Computed values

Within rigid-ion Morse (force field), anatase (TiO2) (shear strain of +1.5% between the [100] and [001] directions) (remark: without LO-TO splitting) is found to have a top optical phonon of 776 cm⁻¹. In experiments on unstrained TiO2 (anatase, I41/amd), the highest zone-centre phonon is 639 cm⁻¹ (powder, Raman).
WIrO4 (tungsten iridium oxide) (Cmmm) was studied in PET-OMat-S (machine-learned potential) (remark: doubtful: it relaxed to a cell whose proportions differ from the given one's by over 8%; without LO-TO splitting), where its top optical phonon equals 761 cm⁻¹.